wurtzite InP, -2.4% (10-10) biaxial strain by LDA → calculated E_g 0.5 eV [experimental value: InP (P63mc): band gap = 1.42 eV (nanostructure, 300 K, photoluminescence)]
trigonal Fe2NbSr3Se9 [P-3m1] by r2SCAN → calculated E_g 0.0 eV
monoclinic Ti2ZrHfS4Se4 [C2/m], at p = 2 GPa by rVV10 → calculated E_g 0.0 eV
trigonal Ti4S4Se3Te [P3m1] by rev-vdW-DF2 → calculated E_g 0.0 eV
monoclinic Ga6Al2P2Sb5As [Cm] by HSE06 → calculated E_g 0.6 eV
BaPdGa6 [P4/mmm] by HSE06 → calculated E_g 0.0 eV
tetragonal Ru2LaGeSi [I4mm], +2.25% (001) biaxial strain by HSE06 → calculated E_g 0.0 eV
trigonal PbGeSeO6 [P312], +0.75% [0001] uniaxial strain by HSE06 → calculated E_g 3.4 eV
hexagonal RuSc6Se2 [P-62m] by v2-sregTM → calculated E_g 0.0 eV
C4H5N3O2 [P1], at 2 GPa by rVV10 (remark: doubtful: it relaxed to a cell whose proportions differ from the given one's by over 8%) → calculated E_g 1.7 eV
orthorhombic Rb3SbO4 [Imm2] by HSE06 → calculated E_g 4.0 eV
tetragonal Rh5Y2P2 [P4/mmm] by TM → calculated E_g 0.0 eV
orthorhombic Ni2ZnLu2 [Immm], -4.5% [100] uniaxial strain by PBEsol+DMFT → calculated E_g 0.0 eV
trigonal Au4Ba3Sr [P3m1] by HSE06 → calculated E_g 0.0 eV
orthorhombic C2N2Te3 [Pnma], at p = 0.5 GPa by GW (G0W0@r2SCAN) → calculated E_g 2.9 eV
rhombohedral Sn4Ti6Zr [R-3m], +2% (0001) biaxial strain by HSE06 → calculated E_g 0.0 eV